HSEsol run on triclinic Ag2Mo2O7 finished: formation energy = -1.45 eV/atom
hybrid DFT (HSE06) run on Sc5Pb3 (P63/mcm) finished: formation energy = -0.57 eV/atom [observed: formation enthalpy = -490.4 kJ/mol, or -0.6353 eV/atom (high-temperature direct synthesis calorimetry)]